Simulation summary

monoclinic aluminum niobate, (001)-plane biaxial strain: -4.5%
functional: PBE
volume: 11.4 A^3/atom

La₂FeAlO₆ [P4/mmm, tetragonal], at p = 3 GPa
functional: TPSS
remark: doubtful
net magnetic moment μ: 0.23 μ_B/atom

FeCoNi [Imm2, orthorhombic], ε_[100] = +1%, uniaxial
functional: MEAM (force field)
volume: 11.4 A^3/atom

Hf₂CrN₃ [C2/m, monoclinic], ordered, space group C2/m
functional: r2SCAN
remark: doubtful: it includes the strain energy of another functional's geometry
heat of formation: -1.52 eV/atom

Zn₂AsBr [P3m1, trigonal]
functional: PBE+D3(BJ)
volume: 25.2 A^3/atom

Mn₂Fe₃PdNi₄ [P4mm, tetragonal]
functional: SevenNet-0 (machine-learned potential)
volume: 12.0 A^3/atom

Zn₄S₃Te [Cm, monoclinic]
functional: MACE-MPA-0 (machine-learned potential)
bulk modulus: 59 GPa

Ge₂N₂O [Cmc2₁, orthorhombic]
functional: MACE-MPA-0 (machine-learned potential)
volume: 14.2 A^3/atom
observed: volume = 13.68 Å³/atom (diffraction)

Al₆PAs₅ [Pm, monoclinic], under biaxial strain of -4.5% in the (001) plane, other dimensions fixed
functional: HSE06@PBE
calculated Eg: 1.60 eV

CoPdNi₂ [I4/mmm, tetragonal]
functional: SCAN
net magnetic moment μ: 0.96 μ_B/atom

HfZrWC [P-6m2, hexagonal], ε_[0001] = -2%, uniaxial
functional: RPBE
electronic density of states near the Fermi level (within about 0.2 eV): 0.874 states/eV per atom
elastic strain energy: 4.672 meV per atom
uniaxial stress (tension positive): -4.711 GPa

iridium monosilicide (IrSi) [P2₁3, cubic]
functional: MACE-MPA-0 (machine-learned potential)
polycrystalline shear modulus in the Voigt-Reuss-Hill approximation: 116.6 GPa
Hill-averaged Young's modulus: 307.9 GPa
second-order elastic constant C11: 429.0 GPa
second-order elastic constant C12: 213.6 GPa
second-order elastic constant C44: 122.9 GPa
Poisson's ratio (Voigt–Reuss–Hill average): 0.320

AgFeVF₆ [P4₂nm, tetragonal]
functional: PBE+U
volume: 14.1 A^3/atom

SrZrPd4Ga4 [P4mm], -4.5% biaxial strain in the (001) plane, other dimensions held
functional: PBE
calculated Eg: 0.00 eV

AsCl3 [R-3], at 1 GPa
functional: PET-OMAD-S+D3(BJ) (machine-learned potential)
volume: 24.0 A^3/atom

CaV4O8 [R-3m]
functional: PBE
net magnetic moment μ: 0.37 μ_B/atom

CaH₂O₂, isolated sheet, in-plane strain: -3%, biaxial
functional: HSE06@PBE
calculated Eg: 5.36 eV

K4CdP2 [R-3m], +0.8% uniaxial strain along [11-20]
functional: PBEsol
remark: doubtful
orientationally averaged electronic relative permittivity εr,∞: 4.979
direction-averaged n(0): 2.231

CrCl3, sheet
functional: r2SCAN
harmonic mean of the directional hole effective masses: 3.238 m0
largest atomic spin magnetic moment: 2.920 Bohr magnetons

CsK₂ [P6₃/mmc, hexagonal], (0001)-plane biaxial strain: -3%
functional: PBEsol
volume: 67.6 A^3/atom

Ni3P [Pm-3m]
functional: MS2
volume: 10.2 A^3/atom
observed: Ni3P (I-4): volume = 10.98 Å³/atom (diffraction)

magnesium metagermanate (MgGeO₃) [C2/m, monoclinic], at the lattice parameters of MgSiO₃
functional: PBE
polycrystalline shear modulus in the Voigt-Reuss-Hill approximation: 70.90 GPa
Hill-averaged Young's modulus: 185.6 GPa
Poisson's ratio (Voigt–Reuss–Hill average): 0.309
longitudinal wave speed cL in a polycrystal: 7.433 km s⁻¹
aggregate shear-wave velocity VS: 3.910 km s⁻¹
observed: unstrained MgGeO3 (ilmenite structure, R-3): longitudinal speed of sound = 7.97 km/s (polycrystal), transverse speed of sound = 4.21 km/s (polycrystal)

ZrNiSi₂ [Pmn2₁, orthorhombic], (100)-plane biaxial strain: -0.75%
functional: PBEsol
volume: 13.9 A^3/atom

PdAu7 [Fm-3m]
functional: PET-OMat-S (machine-learned potential)
bulk modulus: 140 GPa

TiNbC [R3m, rhombohedral]
functional: MACE-MPA-0 (machine-learned potential)
heat of formation: -0.58 eV/atom

WSSe [P-3m1], +3% shear strain between [1-100] and [11-20]
functional: GFN1-xTB (tight binding)
calculated direct gap Eg,dir: 2.058 eV
observed: WSSe (alloy, P63/mmc): optical gap = 1.77 eV (1 layer, micro-photoluminescence peak)

AgAl [R-3m, rhombohedral]
functional: PBEsol
unit cell dimension a: 2.920 Å
cell length c: 13.17 Å
density: 6.907 g/cm^3
average distance from each atom to its closest neighbor: 2.768 Å

manganese orthotellurate (Mn₃TeO₆) [R-3, rhombohedral]
functional: PBEsol
remark: not the ground state
volume: 12.0 A^3/atom
observed: volume = 12.11 Å³/atom (293 K, diffraction)

Cd3ZnSeTe3 [R3m], at 1.5 GPa
functional: SCAN
me*: 0.09 m0

La₂RuAlO₆ [I4/m, tetragonal], ε_[001] = -1.2%, uniaxial
functional: PBE
electronic density of states near the Fermi level (within about 0.2 eV): 0.406 states/eV per atom
near-EF spin polarization: -91.99 %
largest atomic spin magnetic moment: 0.549 Bohr magnetons
elastic strain energy: 1.177 meV per atom
uniaxial stress (tension positive): -2.984 GPa

NbSiC₂ [R3m, rhombohedral]
functional: PET-MAD-S 1.6 (machine-learned potential)
volume: 12.2 A^3/atom

V₂MoSe₆ [P4₂/mnm, tetragonal]
functional: r2SCAN
electronic density of states near the Fermi level (within about 0.4 eV): 0.567 states/eV per atom
near-EF spin polarization: 29.50 %
largest atomic spin magnetic moment: 1.229 Bohr magnetons